Simulation summary

At the PET-OMat-S (machine-learned potential) level, rock-salt sodium bromide (space group No. 225) shows a volume of 27.5 Å³/atom. As measured, it has a volume of 26.65 Å³/atom (305 K, diffraction).

According to PET-OMAD-S (machine-learned potential), Mg3SiGe2N6 (space group No. 157) has a bulk modulus of 143 GPa.

At the DFT (PBEsol) level, a neutral Al antisite on the In site (site 3 of 3) in In3AlP2As2 (space group No. 6) (32-atom supercell) shows a mean outward shift of the defect site's first shell of neighbours of -0.139 Å and a largest shift of a host atom of 0.141 Å.

According to HSE06@PBE, the beta-gallium nitride (110) surface (14.6 Å thick layer) has a theoretical band gap of 2.82 eV. In experiments on bulk GaN (cubic, F-43m), the band gap is 3.23 eV (300 K).

According to DFT (PBEsol), LaScGe (lanthanum scandium germanide) (space group No. 139) has a volume of 24.8 Å³/atom.

At the DFT (PBEsol) level, In3GaSb4 (indium gallium antimonide) (space group No. 6) shows an energy of formation of -0.07 eV/atom.

At the DFT-LDA level, Al3GaSb2As2 (space group No. 6) shows a volume of 25.1 Å³/atom.

According to PET-MAD-S 1.6 (machine-learned potential), the Ti2GeSi3 (100) surface (space group No. 5) (8.5 Å thick layer) has a surface energy of 1.76 J/m2.

At the DFT (PBE) level, Na8HfO6 (sodium hafnium oxide) (space group No. 148) (remark: doubtful) shows a hole mass (harmonic mean over directions) of 6.639 m_e.

According to DFT-LDA, the HZO (010) surface (space group No. 11) (5.4 Å thick layer) has a theoretical smallest direct gap of 2.928 eV.

According to RPBE+D3, the (001) surface of Ag (space group Fm-3m) (12.4 Å film) has a work function of 4.02 eV. Experiment gives it a work function of 4.64 eV (fcc, single crystal, (001) face).

According to r2SCAN meta-GGA, the (0001) surface of corundum-type In2O3 (space group R-3c) (4.9 Å film) has an ionization energy of 5.68 eV. Measurements on In2O3 (Ia-3) find an ionisation energy of 8.15 eV.

At the DFT (PBEsol) level, Ta4Nb4SiCN4 (space group C222) shows a volume of 12.8 Å³/atom.

At the DFT (PBEsol) level, MgSnN2 (space group R3m) shows a lattice constant a of 3.405 Å and a lattice constant c of 16.81 Å.

At the rev-vdW-DF2 level, a neutral Ti antisite on the Hf site in HfTiSi4 (hafnium titanium silicide) (space group No. 38) (30-atom supercell, elemental reference states) (remark: doubtful: it includes the strain energy of another functional's geometry) shows a defect formation energy of 0.15 eV.

According to HSE03, the wolframite-type scandium tantalate (001) surface (5.1 Å thick layer) has a theoretical smallest direct gap of 4.146 eV.